LiAlO₂ (#194); PBEsol+D3(BJ); V/N 9.8 Å3/atom [observed: LiAlO2 (P41212): volume = 10.52 Å³/atom (diffraction)]
TaWC₂ (#166); GGA-PBEsol; V/N 10.6 Å3/atom
ordered Mg₀.₃₇₅Cd₀.₅Hg₀.₁₂₅Se (#6), (010) biaxial strain, ε = -1%; LDA; CBM effective mass 0.09 m₀
TiPtAl₂ (#225), at 4.5 gigapascals; GGA-PBEsol; lattice constant a 6.131 angstrom; crystallographic density D_x 8.557 g/cm³; nearest-neighbor distance averaged over all atoms 2.655 angstrom; average Pt-site bond length (8 nearest neighbors) 2.655 angstrom
GaAl₂Sb₃ (#156); GGA-PBEsol; lattice constant a 4.350 angstrom; length of lattice vector c 10.65 angstrom; crystallographic density D_x 4.653 g/cm³; nearest-neighbor distance averaged over all atoms 2.659 angstrom
DyFe₄Zn₂Si₄ (#121); GGA-PBE; V/N 14.8 Å3/atom
K₅Fe₂MnO₆ (#122); r²SCAN; highest spin magnetic moment among all atomic sites 4.150 μ_B
PtNi₃SiGe₃ (#6), (001) biaxial strain, ε = -1.6%; GGA-PBEsol; maximum distance from Ge to its first-shell neighbors 2.764 angstrom; out-of-plane strain normal to (001) 1.917 %
CoVO₄ (#65); GGA-PBEsol (remark: doubtful: it includes the strain energy of another functional's geometry); E_form -1.80 eV/atom
GeSi₂O₆ (#21), uniaxially strained by -0.5% along [001]; r²SCAN; maximum distance from Ge to its first-shell neighbors 1.726 angstrom; mean lateral strain ε_lat 0.229 %
YMo₄N₅ (#123); PET-OMAD-S (machine-learned potential); lowest optical-branch frequency at the BZ center (negative for an imaginary mode) 26.73 cm^-1
SnC (P-6m2); r2SCAN+rVV10; mean density of states in a window of roughly ±0.2 eV centred on E_F 0.433 states/eV per atom; average Fermi velocity 8.340 10⁵ m/s; E − E(P63mc) 916.9 meV per atom
BaGaBO₃F₂ (#190); PBEsol0; calculated E_g (direct) 8.108 eV
TaNbSe₅ (#107); GGA-PBEsol; mean density of states in a window of roughly ±0.2 eV centred on E_F 0.523 states/eV per atom
MgSn3O4 (Cm); PBE+D3 (remark: doubtful: it includes the strain energy of another functional's geometry); E_form -1.59 eV/atom
bridgmanite (MgSiO3) (Pnma), at 2.5 GPa; rigid-ion Morse (force field); V/N 8.6 Å3/atom [observed: MgSiO3 (Pnma) at ambient pressure: volume = 8.13 Å³/atom (diffraction)]